First-principles data

Compound & Space group & System & measured & Theory & Remark & Result \\
\hline
AlB2-type hafnium diboride & - & under an applied pressure of 5 GPa & HfB2 (P6/mmm) at ambient pressure: volume = 9.90 Å³/atom (diffraction) & PBEsol & - & average volume per atom 9.6 Å³ per atom \\
MgCdGe2O6 & R3 & - & - & SCAN & doubtful: it includes the strain energy of another functional's geometry & ΔHf -2.02 eV atom⁻¹ \\
RuPd3 & Pm-3m & - & - & PBEsol & - & theoretical density 12.29 g cm⁻³; mean nearest-neighbor separation 2.718 angstrom; lattice parameter a 3.844 angstrom; mean Pd–neighbor distance (12 nearest neighbors) 2.718 angstrom; mean Ru–neighbor distance (12 nearest neighbors) 2.718 angstrom \\
elpasolite K2NaScF6 & - & - & - & PBEsol & - & K0 44 GPa \\
AlB2-type NbB2 & P6/mmm & +1% uniaxial strain along [11-20] & - & PBE & - & average DOS within approximately ±0.2 eV of the Fermi level 0.332 states/eV per atom; average electron speed at the Fermi level 8.310 10⁵ m/s \\
AlB2-type zirconium diboride & P6/mmm, no. 191 & - & a = 3.17, c = 3.53 Å, density = 6.09 g/cm³ (X-ray density) & r²SCAN & - & lattice parameter a 3.168 angstrom; unit cell dimension c 3.551 angstrom; theoretical density 6.073 g cm⁻³; mean nearest-neighbor separation 2.069 angstrom \\
B2 AgCd & - & uniaxial strain ε = -2.4% along [111] & unstrained AgCd (Pm-3m): volume = 18.46 Å³/atom (diffraction) & LDA & - & average volume per atom 16.9 Å³ per atom \\
ordered CdS0.5Se0.5 & P-4m2, no. 115 & - & - & PBEsol on HSE06 bands with spin–orbit coupling & - & μh in the basal plane at 300 K 46.55 cm2/V·s; c-axis μp at 300 K 35.62 cm2/V·s; average μh in the strain plane at 300 K 46.55 cm2/V·s; component of the hole mobility tensor normal to the strained plane at 300 K 35.62 cm2/V·s \\
Ba2InVO6 & Fm-3m & - & - & r²SCAN & - & average electron effective mass 2.24 m0 \\
rock-salt hafnium nitride & Fm-3m, no. 225 & under an applied pressure of 5 GPa & HfN (Fm-3m) at ambient pressure: band gap = 0 eV (a metal, no gap) & PBEsol & - & theoretical electronic band gap 0.00 eV \\
CaGeN2 & R-3m & - & - & PET-OMat-S (machine-learned potential) & - & average volume per atom 18.1 Å³ per atom \\
B2AsSb & P-4m2, no. 115 & under biaxial strain of +2.4% in the (001) plane & - & PBE+D4 & - & average volume per atom 16.2 Å³ per atom \\